DFT results

Crystal & Space group & Case & experiment & Theory & Remark & Result \\
\hline
SrPbAl₄Te₈ & P422, #89 & - & - & PBE & doubtful & directional harmonic mean hole mass ⟨1/mh*⟩⁻¹ 0.621 m_0 \\
In₃PAsSb & Pm, #6 & - & - & PBE & - & enthalpy of formation -0.16 eV/atom \\
cotunnite-type SrH2 & Pnma & -2.4% biaxial strain in the (001) plane & unstrained SrH2 (Pnma): volume 14.93 Å³/atom (293 K, diffraction) & SevenNet-0 (machine-learned potential) & - & volume 14.5 A^3/atom \\
thorium dodecaboride & Fm-3m, #225 & +2.4% isotropic strain within the (111) plane & - & r2SCAN+rVV10 & - & computed energy band gap 0.00 eV \\
CsCl-type TiZn & - & - & - & PBEsol & - & G_VRH 50.41 GPa; E_VRH 133.5 GPa; C11 145.6 GPa; C12 116.6 GPa; C44 108.1 GPa; Poisson's ratio (Hill) 0.324 \\
MgZn₂O₃ & P3m1, #156 & - & MgZn2O3 (alloy, P63mc): band gap 3.99 eV (film, optical transmission) & PBE0@PBE & - & computed energy band gap 3.62 eV \\
PtNi₃Ge₄ & Pm, #6 & +0.5% isotropic strain within the (100) plane & - & PW91 & - & D(E) averaged from about 0.2 eV below to about 0.2 eV above EF 0.367 states/eV per atom \\
Ba₂TaSnO₆ & P4/mmm, #123 & - & - & SevenNet-l3i5 (machine-learned potential) & without LO-TO splitting & highest-frequency Γ mode without LO–TO splitting 519 cm⁻¹ \\
1T-vanadium ditelluride & P-3m1, #164 & - & - & PBE & - & magnetization M 0.23 μB per atom \\
MgSnZn₂O₄ & P-42m, #111 & - & - & PBE & - & frequency of the lowest Γ-point optical mode (negative values denote imaginary frequencies) 103.6 cm⁻¹ \\
PbSi₃C₄ & P3m1, #156 & - & - & PET-OMat-S+D3(BJ) (machine-learned potential) & - & incompressibility 170 GPa \\
SiGe & Pmna & - & - & LDA & - & computed direct gap Eg,dir 0.450 eV \\
Zn₆GaAl₃O₁₂ & Cm, #8 & uniaxially strained by -2% along [001] & - & PBE & - & volume 11.0 A^3/atom \\
Mg₃CdHgSSe₄ & Pm, #6 & +1.2% isotropic strain within the (001) plane & - & MACE-MPA-0 (machine-learned potential) & - & volume 28.1 A^3/atom \\
titanium carbide & P-6m2, #187 & - & TiC (Fm-3m): formation enthalpy -184.1 kJ/mol (298.15 K, oxygen bomb calorimetry) & PBE & - & enthalpy of formation -0.23 eV/atom \\
Ga₆AlSb₇ & Imm2, #44 & +0.5% isotropic strain within the (001) plane & - & r2SCAN & - & volume 29.1 A^3/atom \\
GaBAs2 & P-4m2 & - & - & PBE & - & incompressibility 87 GPa \\
Ga₃NSb₂ & Immm, #71 & - & - & rev-vdW-DF2 & - & volume 20.1 A^3/atom \\
BiSbSe₂Te & - & free-standing 2D crystal & - & HSE06@PBE & - & computed energy band gap 1.36 eV \\
CoFeTiO5 & Cm & - & - & PET-OMat-S (machine-learned potential) & - & G_VRH 72.71 GPa; E_VRH 190.1 GPa; Poisson's ratio (Hill) 0.307; longitudinal wave velocity of the polycrystalline aggregate 7.581 km/s; polycrystalline shear wave velocity 4.000 km/s; Debye characteristic temperature from elastic data 597.2 K \\
Zr₄AlSn & P-6m2, #187 & - & - & PBEsol & - & enthalpy of formation -0.46 eV/atom \\
Sr₂HfTiO₆ & P4/mmm, #123 & under an applied pressure of 6 GPa & - & PBEsol & - & cell length a 5.586 Å; unit-cell edge length c 3.981 Å; volumetric mass density 6.652 g/cm3; avg. NN distance rNN 2.115 Å \\
Sc₃TaO₇ & C222₁, #20 & -2% isotropic strain within the (001) plane & - & PBE & - & cell length a 7.158 Å; lattice parameter b 9.901 Å; unit-cell edge length c 7.252 Å; volumetric mass density 5.529 g/cm3; avg. NN distance rNN 2.019 Å; smallest first-neighbour distance of tantalum 1.898 Å \\
Ga2SeS & - & sheet & - & HSE06@PBE & - & computed energy band gap 3.17 eV \\
vanadium diselenide & P-3m1, #164 & - & - & LDA & - & D(E) averaged from about 0.2 eV below to about 0.2 eV above EF 0.781 states/eV per atom; largest local magnetic moment (spin contribution) 0.005 Bohr magnetons; spin polarization near the Fermi level 0.79 % \\
TiWO₅ & Pmn2₁, #31 & - & - & PET-MAD-S 1.6 (machine-learned potential) & - & G_VRH 52.08 GPa; E_VRH 139.2 GPa; Poisson's ratio (Hill) 0.336; longitudinal wave velocity of the polycrystalline aggregate 6.109 km/s; polycrystalline shear wave velocity 3.036 km/s; Debye characteristic temperature from elastic data 430.4 K \\
Pb2Sn2Se3S & I4/mmm & at 2 GPa & - & LDA & - & volume 25.1 A^3/atom \\
Cu₂Re₂PAs & P4mm, #99 & lattice parameters set to Cu₂Mn₂PAs values & - & PBEsol & - & D(E) averaged from about 0.2 eV below to about 0.2 eV above EF 0.826 states/eV per atom; spin polarization near the Fermi level 8.90 %; largest local magnetic moment (spin contribution) 0.328 Bohr magnetons \\
In₂AlPAs₂ & Cm, #8 & under an applied pressure of 3 GPa & - & HSE06@PBE & - & computed energy band gap 1.84 eV \\
chromium nitride & I4/mmm, #139 & - & - & PBE & - & magnetization M 0.00 μB per atom \\
Ga₃B₃N₄P₂ & P3m1, #156 & under an applied pressure of 4.5 GPa & - & rev-vdW-DF2 & - & cell length a 2.784 Å; unit-cell edge length c 19.73 Å; volumetric mass density 4.509 g/cm3; avg. NN distance rNN 1.873 Å; smallest first-neighbour distance of nitrogen 1.607 Å; largest N–ligand distance in the first coordination shell 1.877 Å \\
ScPb2BiO6 & Amm2 & - & - & SevenNet-0 (machine-learned potential) & - & enthalpy of formation -1.61 eV/atom \\